RbHoS2 (R-3m): calculated and measured properties

Volume
- calculated, r²SCAN+rVV10: 26.56 Å³/atom
- experiment: 26.87 Å³/atom (293 K, diffraction)